rutile-type ZrO2 (P42/mnm) by PET-MAD-S 1.6 (machine-learned potential) → C44 95.25 GPa
ZrTiO4 (P-4m2) by PBEsol (remark: doubtful) → harmonic average of the effective mass of holes over crystal directions 1.514 m0
hcp La (No. 194) by LDA → lowest ω_opt(Γ) (< 0 if imaginary) 32.22 cm⁻¹
tetragonal MnFeNi₆ (No. 123), ε_biax = -0.75% in the (001) plane by SevenNet-0 (machine-learned potential) → volume per atom 11.1 Å3/atom
rhombohedral perovskite BiAlO₃ by PBE+D3(BJ) → lowest ω_opt(Γ) (< 0 if imaginary) 83.85 cm⁻¹, average high-frequency dielectric constant 6.175, n∞ (orientational average) 2.485, birefringence (ne − no) -0.054
rock-salt SnSb (Fm-3m) by PBEsol → formation energy per atom -0.03 eV/atom
monoclinic BiAl₃O₆ (No. 8) by MACE-MPA-0 (machine-learned potential) (remark: without LO-TO splitting) → highest Γ-point phonon frequency 751 cm⁻¹
cubic In₂PAs (No. 216), ε_biax = -0.8% in the (001) plane by PET-OMat-S+D3(BJ) (machine-learned potential) → strain energy 0.896 meV atom⁻¹, average in-plane stress (tensile positive) -0.645 GPa
hexagonal WN (No. 186), (0001) biaxial strain, ε∥ = +3%, ε⊥ = 0 by MACE-MPA-0 (machine-learned potential) → strain energy 38.60 meV atom⁻¹, average in-plane stress (tensile positive) 15.37 GPa
trigonal LiInBr₄ (No. 156) by r2SCAN+D4 (remark: doubtful: it includes the strain energy of another functional's geometry) → formation energy per atom -1.07 eV/atom
tetragonal BaGeO₂S (No. 123), external pressure of 10 GPa by LDA → volume per atom 14.2 Å3/atom
trigonal Al₂NP (No. 156), external pressure of 10 GPa by PBEsol → volume per atom 13.9 Å3/atom
Bi4CoAl7O18 (P2) by PBE+U → formation energy per atom -2.68 eV/atom
monoclinic AlGaNAs (No. 6) by PET-OMat-S (machine-learned potential) → B0 74 GPa
tetragonal KNbO₃, under uniaxial strain of +2.4% in the [100] direction by r2SCAN+D3(BJ) → lowest ω_opt(Γ) (< 0 if imaginary) -261.5 cm⁻¹, average high-frequency dielectric constant 5.275, n∞ (orientational average) 2.297 [expt.: unstrained KNbO3 (Amm2): electronic permittivity 4.69, refractive index 2.2 (single crystal, at 633 nm)]
rhombohedral PbMgS₂ (No. 160), external pressure of 2 GPa by SevenNet-0 (machine-learned potential) → volume per atom 27.1 Å3/atom
trigonal CdZnSSe (No. 156), ε_biax = +1.2% in the (0001) plane by Stillinger-Weber (force field) → volume per atom 24.2 Å3/atom
tetragonal Pb₃Hf₃Al₂C₂ (No. 115) by r²SCAN → electronic DOS in a window of about ±0.2 eV centered on the Fermi energy 0.438 states/eV per atom
orthorhombic Hf₂TiNbN₄ (No. 47) by MACE-MPA-0 (machine-learned potential) → volume per atom 11.0 Å3/atom
tetragonal AlWMo (No. 107) by PET-OMat-S (machine-learned potential) (remark: without LO-TO splitting) → highest Γ-point phonon frequency 327 cm⁻¹
orthorhombic InAlP₂ (No. 26) by PET-OMat-S (machine-learned potential) → formation energy per atom -0.42 eV/atom
CoAg2Al (P3m1) by LDA (VWN) → electronic DOS in a window of about ±0.2 eV centered on the Fermi energy 0.673 states/eV per atom, ⟨vF⟩ 3.846 10⁵ m/s, spin polarisation of the electronic states near the Fermi level -33.85 %
rhombohedral MgZnO₂ (No. 160), ε_biax = +0.8% in the (0001) plane by revTPSS → calculated smallest valence-to-conduction band gap at the same k-point 1.413 eV [expt.: MgZnO2 (alloy, P63mc): band gap 4.5 eV (film)]
tetragonal LiBO₂ (No. 122), under uniaxial strain of -1% in the [001] direction by PBEsol → static dielectric constant 7.8
tetragonal ScZnInC₂ (No. 115) by PBE → C33 195.5 GPa, C44 7.83 GPa, isotropic Poisson ratio (VRH) 0.347
RuCoNiSi6 (P3m1), +1% biaxial strain in the (0001) plane by PBEsol → calculated VBM–CBM gap 0.00 eV
CuBiS2 (P3m1) by PBEsol → formation energy per atom -0.13 eV/atom [expt.: CuBiS2 (Pnma): formation enthalpy -138.2 kJ/mol (298 K, EMF)]
orthorhombic ZrW₃Si₄ (No. 25), ε = +1% along [010], all other strain components zero by PBEsol → average distance from each atom to its closest neighbor 2.559 Å, minimum first-shell distance around W 2.497 Å, maximum distance from W to its first-shell neighbors 2.674 Å
Ag by LDA → isotropic Poisson ratio (VRH) 0.369, polycrystalline longitudinal elastic wave velocity vl 4.066 km s⁻¹, polycrystalline transverse sound velocity 1.851 km s⁻¹, Debye temperature derived from elastic moduli 245.6 K [expt.: Poisson's ratio 0.367 (293 K, isotropic aggregate), longitudinal speed of sound 3.6 km/s (isotropic), transverse speed of sound 1.61 km/s (isotropic), Debye temperature 215 K (fcc)]
orthorhombic HfVSi₄ (No. 38), external pressure of 5 GPa by SevenNet-0 (machine-learned potential) → volume per atom 14.3 Å3/atom
tetragonal BaSrHfZrO₆ (No. 129), sheared by +1.5% between the [001] and [110] axes by PBE0@PBE → calculated VBM–CBM gap 5.92 eV
Pb2HfTiO6 (P4/mmm) by PBEsol → formation energy per atom -2.50 eV/atom